Relaxed structures from a DFT study of Mo on Si's site in ZrSiO4 (I41/amd)

They can include metastable forms and reference structures, such as a clean host or a free molecule. Learned potentials proposed many of the starting structures, and made any amorphous part.

A periodic cell (MoO168Si41Zr42, charge -3, atomic moments summing to 1 μB), relaxed in r2SCAN:
252
Lattice="-13.2452 0 5.988 -6.6226 -13.2452 0 3.3113 3.3113 14.9701" pbc="T T T"
O -4.512 -8.27 0.328
Si -3.325 -4.969 0.754
O -6.61 -10.366 1.091
O -3.307 -6.198 1.818
O -3.371 -3.775 1.85
O -10.117 -12.859 1.886
Mo -6.403 -12.136 2.011
Si -6.634 -5.001 2.24
Zr -3.364 -1.647 2.259
O -7.836 -8.287 2.657
O -5.382 -8.3 2.682
O -5.443 -1.701 2.681
O -1.295 -1.642 2.738
O -7.852 -4.983 3.32
O -5.42 -4.99 3.325
O -7.832 -11.795 3.4
O -12.035 -11.561 3.359
Zr -9.859 -11.634 3.72
Si -6.618 -8.298 3.727
Zr -9.948 -4.992 3.741
Zr -3.321 -4.966 3.735
Si -6.652 -1.667 3.757
O -9.928 -9.513 4.157
O -9.924 -7.074 4.16
O -3.301 -7.045 4.181
O -9.973 -2.882 4.185
O -3.351 -2.902 4.197
O -3.368 -0.462 4.214
O -13.246 -9.475 4.826
O -6.638 -9.495 4.82
O -6.621 -7.07 4.803
O -13.233 -7.038 4.819
O -6.651 -2.884 4.828
O -6.636 -0.444 4.824
O -0.028 -0.474 4.894
Zr -13.223 -11.573 5.231
Zr -6.612 -11.598 5.193
Si -9.929 -8.294 5.227
Zr -6.633 -4.981 5.233
Zr -13.253 -4.9 5.267
Si -9.991 -1.655 5.259
Si -3.34 -1.681 5.263
O -17.754 -11.561 5.679
O -15.312 -11.59 5.675
O -11.158 -11.585 5.692
O -8.702 -11.575 5.701
O -11.153 -4.982 5.661
O -8.718 -4.968 5.671
O -4.542 -4.975 5.673
O -2.095 -4.964 5.671
O -15.323 -8.267 6.306
O -11.145 -8.282 6.31
O -8.715 -8.283 6.309
O -4.513 -8.278 6.319
O -8.747 -1.652 6.316
O -4.554 -1.679 6.343
O -2.113 -1.688 6.33
O -11.191 -1.624 6.345
Si -16.536 -11.562 6.742
Si -9.93 -11.585 6.743
Zr -6.615 -8.295 6.724
Zr -13.24 -8.246 6.734
Si -9.943 -4.961 6.737
Si -3.318 -4.967 6.737
Zr -6.655 -1.649 6.741
Zr -13.395 -1.338 6.759
O -6.623 -10.36 7.171
O -13.23 -10.35 7.168
O -13.252 -6.155 7.173
O -6.631 -6.19 7.153
O -13.234 -3.684 7.168
O -6.636 -3.746 7.157
O -6.617 0.443 7.168
O 0 0.424 7.187
O -9.931 -10.367 7.826
O -16.508 -10.348 7.82
O -9.939 -6.18 7.812
O -3.308 -6.186 7.808
O -9.958 -3.738 7.808
O -3.32 -3.75 7.813
O -3.308 0.437 7.818
O -9.968 0.461 7.819
Si -13.225 -11.575 8.231
Si -6.617 -11.586 8.229
Zr -16.555 -8.283 8.239
Zr -9.923 -8.276 8.23
Zr -3.283 -8.281 8.246
Si -6.633 -4.968 8.222
Si -13.254 -4.905 8.22
Zr -3.328 -1.651 8.242
Zr -9.988 -1.629 8.226
O -7.835 -8.272 8.638
O -14.452 -8.262 8.659
O -12.012 -8.261 8.664
O -5.389 -8.284 8.656
O -1.228 -1.66 8.667
O -7.87 -1.647 8.653
O -5.426 -1.645 8.665
O -12.078 -1.442 8.703
O -14.428 -11.582 9.316
O -12 -11.581 9.302
O -12.038 -4.957 9.311
O -7.858 -4.952 9.287
O -5.41 -4.964 9.287
O -14.472 -4.947 9.307
O -1.213 1.653 9.308
O 1.231 1.662 9.297
O -18.506 -11.58 9.494
Zr -9.917 -11.58 9.735
Si -13.235 -8.269 9.732
Si -6.618 -8.282 9.719
Zr -9.956 -4.957 9.727
Zr -3.315 -4.97 9.722
Si -0.005 -1.655 9.735
Si -6.652 -1.638 9.727
Zr -16.538 -11.572 9.799
Si -13.296 -1.644 9.759
O -3.289 -7.058 10.142
O -9.999 -2.862 10.143
O -3.329 -2.864 10.148
O -16.505 -9.477 10.179
O -9.918 -9.487 10.161
O -9.918 -7.051 10.163
O -9.894 -0.434 10.177
O -3.317 -0.428 10.159
O -13.229 -9.49 10.804
O -6.655 -9.509 10.772
O -13.24 -7.053 10.807
O -6.644 -7.042 10.761
O -13.235 -2.892 10.791
O -6.647 -2.858 10.796
O -6.637 -0.423 10.802
O 0.002 -0.431 10.796
Zr -13.231 -11.58 11.223
Si -16.531 -8.261 11.244
Si -9.926 -8.271 11.239
Si -3.294 -8.285 11.224
Zr -13.254 -4.969 11.223
Zr -6.649 -4.947 11.204
Si -9.942 -1.656 11.234
Si -3.32 -1.65 11.229
Zr 0.013 1.675 11.231
O -8.754 -4.906 11.612
O -4.542 -4.949 11.627
O -2.093 -4.926 11.614
O 2.098 1.667 11.629
O -17.757 -11.592 11.749
O -15.303 -11.584 11.691
O -11.17 -4.986 11.667
O -4.525 1.659 11.652
O -2.091 1.669 11.662
O -4.574 -8.334 12.186
O -15.313 -8.259 12.319
O -11.143 -8.276 12.302
O -8.712 -8.278 12.318
O -11.152 -1.655 12.319
O -8.72 -1.679 12.305
O -2.095 -1.651 12.29
O -4.544 -1.645 12.291
Zr -13.203 -8.275 12.745
Zr -6.612 -8.219 12.721
Si -9.937 -4.976 12.725
Si -3.311 -4.929 12.694
Zr -0.003 -1.653 12.723
Zr -13.254 -1.648 12.739
Zr -6.626 -1.649 12.729
Si -3.312 1.653 12.733
Si -9.899 1.651 12.766
O -6.803 -6.084 13.026
O -0.05 0.431 13.119
O -13.225 -10.369 13.159
O -6.564 -10.377 13.165
O -13.239 -6.186 13.153
O -13.242 -3.747 13.15
O -6.623 -3.707 13.159
O -6.615 0.438 13.152
O -3.261 -6.14 13.738
O -16.507 -10.369 13.825
O -9.949 -10.375 13.806
O -9.898 -6.199 13.794
O -9.934 -3.762 13.805
O -3.316 -3.706 13.753
O -9.888 0.425 13.83
O -3.331 0.426 13.793
Si -13.238 -4.966 14.221
Si -6.641 -4.966 14.194
Zr -9.933 -1.665 14.235
Zr -3.319 -1.674 14.235
Si -0.045 1.63 14.219
Si -6.616 1.654 14.226
Zr -9.801 -8.303 14.265
Zr -3.425 -8.244 14.291
O -5.51 -7.686 14.377
O -14.42 -8.274 14.649
O -1.228 -1.657 14.645
O -5.41 -1.648 14.649
O -7.717 -8.436 14.688
O -11.972 -8.279 14.657
O -12.028 -1.666 14.655
O -7.846 -1.659 14.657
O -5.409 -4.97 15.249
O -14.46 -4.964 15.287
O -12.017 -4.972 15.293
O -7.837 -5 15.299
O 1.115 1.479 15.324
O -7.832 1.646 15.298
O -5.404 1.643 15.302
O -1.29 1.637 15.263
O -4.699 -9.334 15.688
Si -6.284 -8.421 15.69
Si -13.196 -8.282 15.724
Zr -3.305 -5.08 15.689
Zr -9.92 -4.983 15.726
Si -6.623 -1.679 15.729
Zr -3.328 1.642 15.732
Zr -9.927 1.657 15.731
O -16.503 -9.495 16.119
O -9.886 -7.074 16.146
O -9.93 -2.887 16.144
O -3.312 -2.899 16.136
O -9.928 -9.515 16.173
O -9.942 -0.45 16.155
O -3.329 -0.453 16.153
O -13.223 -9.506 16.791
O -6.436 -7.157 16.794
O -13.221 -7.054 16.789
O -13.249 -2.877 16.789
O -6.619 -2.907 16.787
O -6.625 -0.455 16.802
Si -9.915 -8.285 17.237
Zr -6.59 -5.058 17.188
Zr -13.24 -4.972 17.217
Si -9.94 -1.671 17.226
Zr -6.635 1.65 17.227
O -11.138 -4.96 17.64
O -8.699 -4.981 17.641
O -8.716 1.656 17.62
O -4.56 1.645 17.659
O -15.316 -8.268 18.263
O -11.159 -8.271 18.286
O -11.171 -1.683 18.28
O -8.713 -1.682 18.282
Zr -13.273 -8.282 18.734
Si -9.917 -4.948 18.719
Si -9.932 1.649 18.706
O -13.233 -6.175 19.13
O -13.247 -3.745 19.134
O -6.645 2.866 19.14
O -9.949 0.387 19.692
O -9.912 2.877 19.745
Si -13.237 -4.962 20.21
O -12.043 -1.649 20.638

A periodic cell (MoO64Si15Zr16, charge -3, atomic moments summing to 1 μB), relaxed in r2SCAN with forces of up to 0.34 eV/Å left:
96
Lattice="6.6226 -6.6226 5.988 6.6226 6.6226 5.988 -6.6226 -6.6226 5.988" pbc="T T T"
O 1.288 -1.66 2.725
O -1.136 -1.3 2.69
Zr 3.183 1.638 3.722
Si 0.056 -1.616 3.763
O 3.312 -2.867 4.184
O 3.351 -0.438 4.179
O -0.047 -2.876 4.775
O 0.039 -0.459 4.893
Zr -0.037 -4.976 5.24
Si 3.321 -1.65 5.248
O -4.409 -4.556 5.491
O 4.473 -4.865 5.634
O -2.097 -5.013 5.695
O 2.05 -4.996 5.703
O 2.068 1.678 5.705
O 4.508 1.663 5.661
O 4.52 -1.655 6.335
O 2.088 -1.648 6.304
Si -3.408 -4.989 6.712
Si 3.294 -4.905 6.736
Zr 6.621 -1.789 6.734
Zr -0.006 -1.642 6.745
Si 3.309 1.673 6.739
Zr 6.732 5.186 6.703
O -5.504 -6.213 6.754
O 6.574 -3.756 7.143
O -0.012 -6.191 7.169
O -0.021 -3.75 7.15
O 6.613 0.427 7.171
O 6.585 2.905 7.189
O -3.186 -6.205 7.797
O 3.509 -6.13 7.793
O -3.396 -3.779 7.82
O 3.237 -3.699 7.809
O 3.334 0.443 7.797
O 3.347 2.908 7.797
Mo 6.238 -5.643 8.004
Zr -3.273 -8.276 8.238
Zr 3.357 -8.236 8.213
Si -0.041 -4.966 8.241
Zr 3.307 -1.629 8.246
Si 6.625 1.665 8.222
O -1.182 -8.281 8.647
O -1.244 -1.712 8.628
O 1.201 -1.639 8.642
O 1.267 -8.241 8.658
O 5.386 -1.651 8.694
O 7.845 -1.656 8.652
O 1.204 -4.982 9.277
O -1.253 -4.943 9.306
O 5.409 1.643 9.316
O 7.837 1.66 9.32
O 7.813 -5.152 9.361
O 5.238 -4.866 9.555
Si 0.032 -8.245 9.73
Si -0.031 -1.683 9.711
Si 6.632 -1.659 9.725
Zr 3.311 1.713 9.72
Zr 3.281 -4.914 9.823
Zr 9.957 1.658 9.755
O 3.49 -9.403 10.063
O 3.317 -2.825 10.136
O 3.265 -7.015 10.173
O 9.909 -2.873 10.163
O 3.272 -0.396 10.203
O 9.959 -0.443 10.161
O 0.02 -2.908 10.747
O -0.111 -0.441 10.718
O 0.018 -9.466 10.774
O 0.001 -7.022 10.783
O 6.689 -2.854 10.814
O 6.645 -0.433 10.792
Si 3.326 -8.257 11.209
Zr 6.593 -4.955 11.176
Zr -0.048 -4.943 11.249
Si 9.964 -1.656 11.235
Si 3.355 -1.646 11.238
Zr 0.063 -11.605 11.376
O 2.06 -4.929 11.696
O 4.502 -4.948 11.777
O 2.104 -8.308 12.272
O 4.525 -8.267 12.3
O 2.205 -1.833 12.336
O 4.605 -1.655 12.269
O 11.162 -1.676 12.319
O 8.742 -1.607 12.311
Zr 6.656 -1.661 12.728
Si 3.262 -4.967 12.787
O 6.583 -6.196 13.161
O 6.634 -3.731 13.157
O 3.243 -6.214 13.818
O 3.298 -3.762 13.868
Zr 3.291 -8.308 14.215
Si 6.621 -4.966 14.226
O 7.908 -4.99 15.19
O 5.383 -4.956 15.261

A periodic cell (MoO64Si15Zr16, charge -3, atomic moments summing to 0.9 μB), relaxed in r2SCAN with forces of up to 0.43 eV/Å left:
96
Lattice="6.6226 -6.6226 5.988 6.6226 6.6226 5.988 -6.6226 -6.6226 5.988" pbc="T T T"
O 1.212 -1.71 2.699
O -1.308 -2.341 3
Si -0.01 -1.801 3.767
Zr 3.306 1.664 3.769
O 3.343 -2.873 4.175
O 3.332 -0.443 4.16
O -0.046 -0.507 4.77
O 0.211 -2.92 4.936
Si 3.34 -1.648 5.239
Zr 0.021 -4.988 5.25
O 2.1 -4.942 5.644
O -4.527 -5.044 5.707
O 4.514 -4.969 5.66
O -2.073 -4.944 5.657
O 2.108 1.651 5.703
O 4.546 1.687 5.678
O 2.134 -1.611 6.323
O 4.558 -1.64 6.3
Si -3.284 -4.966 6.736
Si 3.299 -4.942 6.741
Zr 0.038 -1.652 6.737
Zr 6.657 -1.709 6.703
Zr 6.619 5.089 6.712
Si 3.333 1.684 6.755
O 6.732 -3.679 7.032
O 6.704 2.85 7.132
O 0.011 -6.162 7.151
O 0.017 -3.733 7.204
O 6.634 0.42 7.163
O -3.271 -6.18 7.812
O 3.132 -6.137 7.807
O -3.286 -3.73 7.777
O 3.329 -3.702 7.786
O 3.366 0.448 7.809
O 3.303 2.889 7.834
O 5.485 -6.962 7.88
Mo 6.701 -5.497 7.928
Zr -3.305 -8.269 8.232
Zr 3.546 -8.202 8.222
Zr 3.35 -1.633 8.238
Si 6.644 1.65 8.217
Si 0.021 -4.962 8.256
O -1.187 -8.225 8.629
O 1.286 -8.205 8.609
O -1.199 -1.627 8.648
O 5.422 -1.664 8.662
O 1.247 -1.603 8.655
O 7.877 -1.639 8.662
O -1.212 -4.968 9.301
O 1.235 -4.945 9.321
O 5.436 1.598 9.315
O 7.864 1.645 9.301
O 5.355 -4.933 9.406
O 7.955 -4.921 9.38
Si 0.065 -8.189 9.671
Zr 3.378 -4.95 9.744
Si 6.65 -1.67 9.717
Si 0.021 -1.628 9.728
Zr 3.324 1.687 9.715
Zr 9.954 1.656 9.732
O 3.419 -7.075 10.149
O 9.926 -2.864 10.099
O 3.147 -9.541 10.233
O 3.317 -2.846 10.158
O 3.353 -0.415 10.156
O 9.972 -0.434 10.154
O 0.038 -9.409 10.718
O 0.042 -2.882 10.735
O 0.042 -6.993 10.763
O 6.654 -2.869 10.802
O -0.008 -0.411 10.799
O 6.651 -0.445 10.79
Zr 6.632 -4.975 11.118
Zr 0.008 -11.473 11.19
Si 3.329 -8.287 11.223
Zr 0.029 -4.929 11.241
Si 9.933 -1.68 11.199
Si 3.35 -1.632 11.233
O 2.131 -4.978 11.653
O 4.565 -4.935 11.709
O 11.147 -1.822 12.234
O 4.565 -8.328 12.279
O 2.137 -8.185 12.314
O 4.579 -1.652 12.29
O 2.157 -1.618 12.32
O 8.721 -1.641 12.253
Si 3.329 -4.956 12.739
Zr 6.685 -1.659 12.724
O 6.633 -6.189 13.108
O 6.656 -3.731 13.143
O 3.331 -6.179 13.804
O 3.308 -3.734 13.807
Zr 3.329 -8.277 14.207
Si 6.643 -4.969 14.184
O 5.394 -4.96 15.225
O 7.877 -5.008 15.239

A periodic cell (MoO64Si15Zr16, charge +1, atomic moments summing to 0.9 μB), relaxed in r2SCAN:
96
Lattice="6.6226 -6.6226 5.988 6.6226 6.6226 5.988 -6.6226 -6.6226 5.988" pbc="T T T"
O -1.227 -1.642 2.676
O 1.202 -1.616 2.65
Si -0.003 -1.646 3.741
Zr 3.389 1.66 3.786
O 3.3 -2.866 4.162
O 3.309 -0.425 4.179
O 0.003 -2.869 4.81
O 0.035 -0.418 4.812
Zr -0.003 -4.968 5.24
Si 3.31 -1.654 5.241
O -4.553 -5.009 5.672
O -2.103 -4.973 5.672
O 2.093 -4.962 5.674
O 4.544 -4.927 5.67
O 2.101 1.649 5.72
O 4.547 1.657 5.686
O 2.098 -1.662 6.32
O 4.538 -1.655 6.303
Si -3.325 -4.969 6.741
Si 3.317 -4.966 6.741
Zr 0.003 -1.671 6.727
Zr 6.623 -1.575 6.699
Zr 6.613 4.885 6.698
Si 3.327 1.652 6.769
O 6.473 -6.271 7.012
O 6.759 -3.664 7.01
O -0.006 -6.184 7.149
O -0.005 -3.751 7.149
O 6.619 0.45 7.171
O 6.618 2.861 7.171
O -3.353 -6.174 7.832
O 3.323 -6.19 7.807
O 3.346 -3.761 7.831
O -3.329 -3.745 7.807
O 3.342 0.428 7.829
O 3.331 2.873 7.834
Zr -3.322 -8.273 8.235
Zr 3.306 -8.28 8.233
Si -0.004 -4.967 8.216
Mo 6.619 -4.967 8.235
Zr 3.314 -1.663 8.235
Si 6.618 1.655 8.255
O 1.212 -8.254 8.636
O -1.231 -8.244 8.641
O -1.221 -1.679 8.637
O 1.222 -1.69 8.641
O 5.411 -1.696 8.639
O 7.84 -1.67 8.663
O -1.209 -4.966 9.301
O 1.202 -4.969 9.299
O 5.402 1.655 9.322
O 7.835 1.656 9.321
O 5.316 -5.107 9.46
O 7.923 -4.828 9.458
Si -0.007 -8.258 9.703
Si -0.001 -1.676 9.703
Si 6.617 -1.665 9.729
Zr 3.322 1.648 9.741
Zr 9.915 1.66 9.745
Zr 3.227 -4.972 9.772
O 3.295 -9.504 10.167
O 3.285 -7.06 10.157
O 3.304 -2.887 10.167
O 9.952 -2.876 10.158
O 3.313 -0.447 10.151
O 9.941 -0.431 10.167
O -0.01 -9.485 10.751
O -0.003 -7.039 10.785
O -0.005 -2.896 10.785
O 6.579 -2.894 10.799
O 0.004 -0.45 10.752
O 6.612 -0.442 10.797
Zr -0.005 -11.59 11.121
Si 3.306 -8.278 11.23
Zr -0.005 -4.967 11.229
Si 3.304 -1.659 11.229
Si 9.931 -1.657 11.23
Zr 6.619 -4.967 11.338
O 2.067 -4.969 11.673
O 4.514 -4.961 11.707
O 2.088 -8.257 12.301
O 4.533 -8.268 12.292
O 2.077 -1.657 12.292
O 4.517 -1.65 12.308
O 8.704 -1.667 12.292
O 11.15 -1.68 12.3
Zr 6.613 -1.641 12.714
Si 3.287 -4.964 12.755
O 6.621 -6.192 13.165
O 6.617 -3.743 13.166
O 3.283 -6.184 13.821
O 3.273 -3.741 13.817
Zr 3.309 -8.277 14.224
Si 6.619 -4.968 14.223
O 5.394 -4.966 15.281
O 7.843 -4.969 15.282

A periodic cell (MoO64Si15Zr16, charge +2), relaxed in HSE06 with forces of up to 0.16 eV/Å left:
96
Lattice="6.6226 -6.6226 5.988 6.6226 6.6226 5.988 -6.6226 -6.6226 5.988" pbc="T T T"
O -1.211 -1.644 2.657
O 1.211 -1.642 2.656
Si 0 -1.648 3.741
Zr 3.438 1.655 3.773
O 3.321 -2.873 4.166
O 3.323 -0.431 4.168
O 0 -2.855 4.824
O -0.001 -0.388 4.779
Zr 0 -4.968 5.24
Si 3.314 -1.654 5.24
O -4.581 -4.969 5.703
O -2.113 -4.967 5.655
O 2.113 -4.968 5.656
O 4.581 -4.967 5.702
O 2.107 1.655 5.682
O 4.549 1.655 5.677
O 2.095 -1.647 6.314
O 4.536 -1.646 6.313
Si -3.32 -4.968 6.739
Si 3.32 -4.968 6.739
Zr 0 -1.678 6.731
Zr 6.623 -1.53 6.707
Zr 6.623 4.84 6.707
Si 3.321 1.655 6.755
O 6.619 -6.278 7.107
O 0 -6.18 7.143
O 0 -3.756 7.142
O 6.625 -3.656 7.112
O 6.623 0.462 7.162
O 6.624 2.849 7.163
O -3.322 -6.179 7.823
O 3.325 -6.179 7.823
O -3.325 -3.757 7.824
O 3.324 -3.757 7.824
O 3.329 0.441 7.827
O 3.329 2.869 7.828
Zr -3.309 -8.281 8.234
Zr 3.31 -8.281 8.234
Si 0 -4.968 8.208
Mo 6.623 -4.968 8.234
Zr 3.31 -1.655 8.234
Si 6.623 1.655 8.26
O -1.214 -8.262 8.64
O 1.214 -8.262 8.641
O -1.214 -1.675 8.64
O 1.214 -1.675 8.64
O 5.412 -1.669 8.645
O 7.834 -1.667 8.644
O -1.193 -4.967 9.306
O 1.194 -4.968 9.306
O 5.41 1.655 9.325
O 7.835 1.654 9.326
O 5.312 -4.968 9.359
O 7.934 -4.974 9.357
Si 0 -8.27 9.714
Si 0 -1.667 9.713
Si 6.623 -1.665 9.728
Zr 3.333 1.655 9.736
Zr 9.913 1.655 9.737
Zr 3.185 -4.968 9.761
O 3.302 -9.495 10.154
O 3.301 -7.054 10.155
O 3.301 -2.881 10.155
O 9.944 -2.881 10.155
O 3.302 -0.44 10.154
O 9.945 -0.44 10.154
O 0 -9.484 10.787
O 0 -7.042 10.791
O 0 -2.894 10.792
O 6.624 -2.927 10.764
O 0 -0.452 10.785
O 6.622 -0.459 10.813
Zr 0 -11.591 11.087
Si 3.309 -8.276 11.228
Zr 0 -4.968 11.228
Si 3.309 -1.659 11.228
Si 9.937 -1.659 11.228
Zr 6.623 -4.968 11.369
O 2.074 -4.968 11.664
O 4.516 -4.968 11.671
O 2.086 -8.268 12.301
O 4.528 -8.27 12.302
O 2.087 -1.666 12.301
O 4.528 -1.667 12.302
O 8.718 -1.666 12.302
O 11.159 -1.668 12.3
Si 3.301 -4.968 12.743
Zr 6.623 -1.635 12.72
O 6.623 -6.184 13.157
O 6.623 -3.752 13.156
O 3.293 -6.182 13.816
O 3.293 -3.754 13.816
Zr 3.313 -8.278 14.222
Si 6.623 -4.968 14.222
O 5.406 -4.967 15.287
O 7.839 -4.967 15.288

A periodic cell (MoO64Si15Zr16, charge +1, net moment 1 μB), relaxed in HSE06:
96
Lattice="6.6226 -6.6226 5.988 6.6226 6.6226 5.988 -6.6226 -6.6226 5.988" pbc="T T T"
O -1.202 -1.622 2.645
O 1.219 -1.645 2.668
Si 0 -1.651 3.739
Zr 3.393 1.646 3.781
O 3.323 -2.881 4.17
O 3.335 -0.443 4.163
O -0.005 -2.87 4.811
O -0.036 -0.427 4.814
Zr 0.001 -4.971 5.239
Si 3.313 -1.658 5.238
O -2.101 -4.965 5.664
O 2.102 -4.977 5.664
O 4.545 -5.006 5.662
O -4.544 -4.936 5.662
O 2.111 1.658 5.71
O 4.548 1.651 5.676
O 2.091 -1.648 6.305
O 4.529 -1.637 6.314
Si -3.32 -4.97 6.736
Si 3.321 -4.972 6.737
Zr -0.005 -1.677 6.723
Zr 6.618 -1.578 6.694
Zr 6.628 4.882 6.696
Si 3.331 1.655 6.764
O 6.748 -6.268 7.014
O 6.497 -3.674 7.015
O 0.001 -6.183 7.142
O 0 -3.759 7.142
O 6.623 0.449 7.162
O 6.624 2.855 7.162
O -3.324 -6.19 7.807
O 3.35 -6.174 7.831
O -3.35 -3.769 7.831
O 3.326 -3.752 7.808
O 3.335 0.439 7.835
O 3.345 2.874 7.831
Zr -3.31 -8.283 8.233
Zr 3.319 -8.275 8.232
Si 0.001 -4.971 8.214
Mo 6.623 -4.971 8.232
Zr 3.311 -1.659 8.231
Si 6.623 1.652 8.25
O -1.212 -8.259 8.629
O 1.223 -8.249 8.633
O -1.222 -1.693 8.633
O 1.213 -1.684 8.629
O 7.826 -1.697 8.633
O 5.404 -1.674 8.656
O -1.203 -4.971 9.301
O 1.204 -4.97 9.302
O 5.411 1.652 9.322
O 7.835 1.65 9.322
O 7.92 -5.1 9.449
O 5.326 -4.845 9.45
Si 0.003 -8.263 9.7
Si -0.003 -1.68 9.7
Si 6.624 -1.669 9.727
Zr 9.918 1.646 9.741
Zr 3.328 1.658 9.74
Zr 3.231 -4.966 9.768
O 3.317 -9.488 10.143
O 3.289 -2.876 10.15
O 9.93 -0.454 10.143
O 3.308 -7.055 10.159
O 9.938 -2.887 10.159
O 3.3 -0.439 10.158
O 0.007 -9.483 10.754
O -0.001 -7.047 10.788
O 0.002 -2.895 10.788
O 6.659 -2.894 10.801
O -0.006 -0.458 10.754
O 6.628 -0.451 10.8
Zr 0 -11.593 11.116
Si 3.309 -8.279 11.226
Zr 0 -4.971 11.226
Si 3.31 -1.661 11.226
Si 9.938 -1.663 11.226
Zr 6.623 -4.972 11.336
O 2.076 -4.97 11.664
O 4.513 -4.977 11.698
O 2.084 -8.278 12.293
O 4.517 -8.288 12.309
O 2.096 -1.683 12.302
O 4.532 -1.672 12.293
O 8.729 -1.654 12.309
O 11.162 -1.664 12.293
Zr 6.629 -1.643 12.713
Si 3.292 -4.974 12.752
O 6.622 -6.191 13.157
O 6.625 -3.752 13.156
O 3.278 -6.193 13.819
O 3.288 -3.759 13.823
Zr 3.305 -8.29 14.219
Si 6.623 -4.971 14.22
O 5.404 -4.973 15.283
O 7.843 -4.969 15.284

A periodic cell (MoO64Si15Zr16, net moment 2 μB), relaxed in HSE06 with forces of up to 0.26 eV/Å left:
96
Lattice="6.6226 -6.6226 5.988 6.6226 6.6226 5.988 -6.6226 -6.6226 5.988" pbc="T T T"
O -1.212 -1.621 2.66
O 1.212 -1.619 2.661
Si 0 -1.648 3.739
Zr 3.35 1.655 3.803
O 3.311 -2.867 4.165
O 3.329 -0.44 4.169
O 0 -2.873 4.806
O -0.001 -0.446 4.835
Zr 0 -4.969 5.239
Si 3.314 -1.654 5.241
O -4.524 -4.968 5.647
O 4.523 -4.967 5.647
O -2.094 -4.967 5.674
O 2.094 -4.968 5.674
O 4.551 1.655 5.685
O 2.115 1.655 5.756
O 2.099 -1.657 6.313
O 4.53 -1.64 6.311
Si -3.321 -4.968 6.741
Si 3.321 -4.968 6.741
Zr 0 -1.668 6.726
Zr 6.623 -1.619 6.678
Zr 6.623 4.931 6.678
Si 3.346 1.655 6.782
O 6.621 -6.267 6.931
O 6.623 -3.667 6.93
O 0 -6.178 7.143
O 0 -3.758 7.142
O 6.623 0.445 7.167
O 6.623 2.866 7.169
O -3.347 -6.18 7.82
O 3.348 -6.18 7.82
O -3.349 -3.757 7.82
O 3.349 -3.756 7.82
O 3.358 0.434 7.846
O 3.358 2.875 7.847
Zr -3.318 -8.272 8.231
Zr 3.319 -8.272 8.233
Si 0 -4.967 8.223
Mo 6.623 -4.967 8.234
Zr 3.317 -1.663 8.233
Si 6.623 1.655 8.246
O -1.22 -8.232 8.622
O 1.221 -8.231 8.622
O -1.222 -1.704 8.622
O 1.222 -1.704 8.622
O 5.411 -1.693 8.648
O 7.835 -1.693 8.647
O -1.212 -4.968 9.3
O 1.213 -4.968 9.3
O 5.412 1.655 9.326
O 7.834 1.655 9.326
O 5.323 -4.97 9.538
O 7.923 -4.972 9.538
Si 0 -8.244 9.687
Si 0 -1.691 9.686
Si 6.623 -1.666 9.727
Zr 3.323 1.654 9.746
Zr 9.923 1.654 9.747
Zr 3.275 -4.967 9.789
O 3.312 -9.491 10.154
O 3.295 -7.061 10.157
O 3.296 -2.873 10.157
O 9.949 -2.874 10.157
O 3.312 -0.445 10.155
O 9.933 -0.445 10.154
O 0 -9.475 10.712
O 0 -0.461 10.712
O 0 -7.039 10.785
O 0 -2.895 10.784
O 6.624 -2.87 10.819
O 6.623 -0.44 10.794
Zr -0.001 -11.591 11.131
Si 3.309 -8.277 11.228
Zr 0 -4.966 11.226
Si 3.309 -1.659 11.229
Si 9.936 -1.659 11.228
Zr 6.622 -4.969 11.326
O 2.072 -4.968 11.672
O 4.508 -4.968 11.743
O 2.094 -8.263 12.299
O 4.523 -8.281 12.302
O 2.093 -1.673 12.299
O 4.525 -1.656 12.302
O 8.722 -1.656 12.302
O 11.152 -1.673 12.299
Zr 6.623 -1.644 12.708
Si 3.277 -4.967 12.769
O 6.623 -6.196 13.167
O 6.623 -3.739 13.167
O 3.263 -6.188 13.834
O 3.264 -3.747 13.835
Zr 3.305 -8.286 14.223
Si 6.623 -4.968 14.222
O 5.395 -4.967 15.276
O 7.85 -4.967 15.277
